Calculated properties

V2PtGa (P4/mmm, #123) was studied in r²SCAN, where its lattice constant a equals 3.692 Å, its lattice constant c equals 4.079 Å, its density equals 10.95 g/cm³ and its mean distance to the nearest neighbour equals 2.611 Å.
PtCl3I (C2/m) (-1.2% biaxial strain in the (001) plane) was studied in r2SCAN+D3(BJ), where its calculated smallest direct gap equals 0.689 eV.
Within PBEsol, Ca6ZrSe2S6 (Fm-3m, #225) is found to have a static dielectric constant of 13.4.
YScSi2 (Amm2, #38) was studied in HSE06 (remark: without LO-TO splitting), where its highest zone-center phonon frequency equals 377 cm-1.
nickel germanide (P213, #198) (fixed RhGe cell) was studied in HSE06 (remark: doubtful: the average over energy may be far from the value at the Fermi level itself, and can even change the other way), where its density of states within about 0.2 eV of the Fermi level equals 0.278 states/eV per atom.
Sr2MnSnO6 (I4/m, #87) was studied in PET-OMat-S (machine-learned potential), where its volume equals 12.6 Å³/atom.
Within optB88-vdW, Mg6SiAl (P4/mmm, #123) is found to have a formation energy of -0.01 eV/atom.
Na2SnZrSe2S2 (P2/m, #10) was studied in HSE06 (remark: doubtful: the gap is so narrow that the bands may be inverted), where its mean electron effective mass equals 0.53 m_e.
Within rSCAN, Nb6CN5 (P-31m, #162) is found to have a formation energy of -1.26 eV/atom.
Within mBEEF, ZrWIr6 (P4/mmm, #123) is found to have a formation energy of -0.60 eV/atom.
Within r²SCAN, YCoC (P42/mmc, #131) is found to have a net magnetic moment of 0.35 μB/atom.
Be2CdZnSe4 (Amm2) was studied in PBEsol, where its hole mass (harmonic mean over directions) equals 0.322 m_e, its shear modulus (Hill average) equals 30.94 GPa, its Young's modulus (Hill average) equals 80.44 GPa, its Poisson's ratio (Hill average) equals 0.300 and its longitudinal speed of sound in a polycrystal equals 4.602 km/s.
Within r²SCAN, lithium oxide (P42/mnm, #136) is found to have a volume of 9.3 Å³/atom. Measurements on Li2O (Fm-3m) find a volume of 8.22 Å³/atom (diffraction).
MgScNi (Cmcm, #63) was studied in PBEsol, where its longitudinal speed of sound in a polycrystal equals 5.596 km/s, its transverse speed of sound in a polycrystal equals 2.894 km/s and its elastic Debye temperature equals 375.1 K.
PbSnS2 (C2/m, #12) was studied in HSEsol, where its volume equals 24.7 Å³/atom.
Within LDA, Ta3Ni (P4/mmm) is found to have a volume of 15.5 Å³/atom.